## monoclinic Nd2Fe2Si2C [C2/m, No. 12]
r2SCAN meta-GGA results
remark: metallic, and in good metals electrons carry most of the heat
bulk modulus divided by modulus of rigidity: 1.44
longitudinal wave speed cL: 5.23 km/s
transverse sound velocity: 3.14 km/s
mean sound velocity vm: 3.47 km/s
Debye temperature θD: 401 K
minimum phonon thermal conductivity: 0.96 W m-1 K-1

## hexagonal Y6WTe2 [P-62m, No. 189]
r2SCAN+rVV10 results
Vzz(W): 12.9 ×10²¹ V/m²
η of the EFG at W: 0.00
Vzz(Te): -2.45 ×10²¹ V/m²
η of the EFG at Te: 0.00

## orthorhombic Ca3Pd2Ag [Cmmm, No. 65]
r2SCAN meta-GGA results
C11: 86.8 GPa
C12: 36.2 GPa
C13: 36.7 GPa
C22: 88.2 GPa
C23: 37.3 GPa
C33: 89.7 GPa

## monoclinic PrP2 [P21/c, No. 14]
r2SCAN meta-GGA results
formation energy: -1.2 eV per atom

## monoclinic Ba6AsSe2Cl3 [C2/m, No. 12]
r2SCAN+rVV10 results
450 nm reflectance: 13 %
550 nm reflectance: 12 %
633 nm reflectance: 5 %
650 nm reflectance: 4 %

## monoclinic La2Co5B4 [C2/m, No. 12]
r2SCAN meta-GGA results
per-atom electron population of the occupied B(2p) states: 2.7
band center ε_2p − EF of occupied B states: -4.24 eV

## rhombohedral BiCrO3 [R3c, No. 161]
r2SCAN+U results
Néel transition temperature: 57 K
mean-field ordering temperature: 79 K
paramagnetic Curie–Weiss temperature: -81 K
spin-wave bandwidth: 15 meV
maximum magnon velocity: 4.9 km/s
measured: BiCrO3 (monoclinic, C2/c): Néel temperature 109 K (with weak ferromagnetism); BiCrO3 (C2/c): Curie-Weiss temperature -351 K (fitted between 250 and 400 K, from the magnetic susceptibility, on a polycrystal)

## cubic K2HfIrO6 [Fm-3m, No. 225]
HSE06 hybrid DFT results
computed min. direct gap: 0.97 eV

## monoclinic IrO(Se2O5)(SeO3) [Cc, No. 9]
r2SCAN+rVV10 results
CBM effective mass: 4.70 m_e

## orthorhombic Sc6Cu2Ag [Immm, No. 71]
r2SCAN meta-GGA results
distance between nearest copper atoms: 2.36 Å
dNN(Sc–Cu): 2.61 Å
dNN(Sc–Ag): 2.86 Å

## HgGaF6 [P-1]
r2SCAN meta-GGA results
magnetic moment per atom: 0.1 μ_B/atom

## tetragonal ZrVAl6 [P4/mmm, No. 123]
r2SCAN meta-GGA results
magnetic moment per atom: 0.0 μ_B/atom

## rhombohedral Sr4Th3UN8 [R-3m, No. 166]
r2SCAN meta-GGA results
volume per atom: 18 Å³ per atom

## monoclinic K3La2CeSe6 [C2/m, No. 12]
r2SCAN+rVV10 results
avg. Bader charge (K): 0.80 e
avg. Bader charge (La): 1.86 e
avg. Bader charge (Ce): 1.82 e
avg. Bader charge (Se): -1.32 e

## tetragonal Na2MgB4N4H20 [I41/a, No. 88]
r2SCAN meta-GGA results
Vzz(Na): -1.17 ×10²¹ V/m²
η of the EFG at Na: 0.72
Na NQCC (absolute value): 2.95 MHz
frequency of the uppermost Na NQR line: 1.59 MHz
Vzz(Mg): 0.42 ×10²¹ V/m²
η of the EFG at Mg: 0.00

## rhombohedral RbDyS2 [R-3m, No. 166]
r2SCAN+rVV10 results
bulk modulus divided by modulus of rigidity: 1.60
longitudinal wave speed cL: 4.34 km/s
transverse sound velocity: 2.53 km/s
mean sound velocity vm: 2.81 km/s
Debye temperature θD: 279 K
minimum phonon thermal conductivity: 0.58 W m-1 K-1

## tetragonal RaLa2ZnS5 [I4/mcm, No. 140]
r2SCAN+rVV10 results
per-atom electron population of the occupied La(5d) states: 1.8
per-atom electron population of the occupied La(4f) states: 0.2
mean energy of the filled lanthanum 4f states measured from the valence band edge: -1.44 eV
per-atom electron population of the occupied Zn(3d) states: 10
mean energy of the filled zinc 3d states measured from the valence band edge: -6.38 eV
per-atom electron population of the occupied S(3p) states: 5.0

## SrSnN2 [I-42d]
r2SCAN meta-GGA results
remark: elastically unstable
C11: 229 GPa
C12: 64.4 GPa
C13: 70.3 GPa
C33: 78.9 GPa
C44: 53.1 GPa
C66: -4.2 GPa

## C25H20Cl4O8S4Si [I-4]
r2SCAN+rVV10 results
mh* (ab plane): 17 m_e
c-axis hole mass mh,c: 11 m_e

## triclinic ordered AuIn0.5Ga1.5 [P-1, No. 2]
r2SCAN meta-GGA results
volume per atom: 19 Å³ per atom

## tetragonal YPdSn2 [P4/nmm, No. 129]
r2SCAN meta-GGA results
density of states at the Fermi energy: 0.46 per eV per atom

## orthorhombic Hf2NiRh5 [Pbam, No. 55]
r2SCAN meta-GGA results
real part of the dielectric function at 633 nm: -2.2
ε2 at 633 nm: 14

## tetragonal Ca3MgTe4 [P4/mmm, No. 123]
r2SCAN shifted to the HSE06 gap + SOC results
refractive index perpendicular to the c axis at 589 nm: 2.75
nc(589 nm): 2.74

## FeAuAl2 [P4/mmm]
r2SCAN meta-GGA results
interband ε2 at 0.5 eV: 49
interband ε2 at 0.75 eV: 31
interband ε2 at 1 eV: 28
interband ε2 at 1.25 eV: 37
interband ε2 at 1.5 eV: 45
interband ε2 at 2 eV: 21

## Ti3Cu5 [Fmmm]
r2SCAN meta-GGA results
plasma frequency: 3.44 eV
rms Fermi velocity ⟨v_F²⟩^(1/2): 2.89 ×10⁵ m/s
ρ0λ product: 13.7 ×10⁻¹⁶ Ω m²
smallest intraband plasma frequency: 2.81 eV
maximum plasma frequency: 3.78 eV
ρ × λ (best axis): 12.1 ×10⁻¹⁶ Ω m²

## monoclinic Ba3CaP2Br2 [Cm, No. 8]
HSE06 hybrid DFT results
computed energy band gap: 2.0 eV

## monoclinic BaHf2O5 [C2/m, No. 12]
r2SCAN meta-GGA results
CBM effective mass: 1.20 m_e

## InGeWO6 [P42nm]
r2SCAN+U results
electron density-of-states effective mass: 5.0 m_e
CB effective density of states at 300 K: 2.8e+20 cm⁻³
energy offset of the next same-spin conduction band: 0.13 eV
mh: 4.2 m_e
mh* (DOS): 9.5 m_e
hole effective density of states (Nv) at 300 K: 7.3e+20 cm⁻³

## tetragonal Ni7GaGe2 [I4/mmm, No. 139]
r2SCAN meta-GGA results
ħω_p (intraband, unscreened): 3.57 eV
minimum principal-axis bare plasma energy ħω_p,min: 3.35 eV
ħω of the lowest plasmon: 16.51 eV
negative of the ratio of the real to the imaginary part of the permittivity at 633 nm: 0.53
percentage of solar radiation absorbed by an opaque slab: 36 %
visible light transmittance of a 10 nm film: 30 %

## C8H9N3O2S2 [P-1]
r2SCAN+rVV10 results
C44: 9.1 GPa
C55: 6.3 GPa
C66: 7.3 GPa
C14: 1.6 GPa
C15: -0.9 GPa
C16: -2.8 GPa

## orthorhombic IrPdSi [Pnma, No. 62]
r2SCAN meta-GGA results
remark: metallic, and in good metals electrons carry most of the heat
bulk modulus divided by modulus of rigidity: 3.83
longitudinal wave speed cL: 4.79 km/s
transverse sound velocity: 2.11 km/s
mean sound velocity vm: 2.38 km/s
Debye temperature θD: 293 K
minimum phonon thermal conductivity: 0.86 W m-1 K-1

## triplite-type Co2(PO4)F
r2SCAN+U results
volume per atom: 11 Å³ per atom